[DD-RSH-CAM+SOC] ZrTiSi2O8 (Immm), on the lattice of ZrTiGe2O8: calculated direct band gap = 4.033 eV
[r2SCAN] Ag2BaS2SeSr (Cm), P = 3 GPa: calculated direct band gap = 1.467 eV
[PBEsol] PdTe2 (P-3m1), -0.75% uniaxial strain along [0001]: average volume per atom = 23.8 Å3/atom; vs expt.: unstrained PdTe2 (P-3m1): volume 23.90 Å³/atom (113 K, diffraction)
[HSE06] intermetallic Nb3W (Pm-3n), under +1.12% shear between [001] and [110] (remark: without LO-TO splitting): highest-frequency Γ mode without LO–TO splitting = 244 cm⁻¹
[GLLB-SC] PbSSe3Zn3 (Pmm2): average electron effective mass = 0.29 m0
[rev-vdW-DF2] wurtzite-derived Mg2N3P: formation energy from the elements = -1.10 eV per atom
[SCAN+rVV10] WPd3In2 (P4/mmm): average volume per atom = 16.2 Å3/atom
[PET-MAD-S 1.6 (machine-learned potential)] Cs2KBr3 (cesium potassium bromide) (P-3m1): minimum optical phonon frequency ω_min at the Γ point (imaginary modes negative) = 39.75 cm⁻¹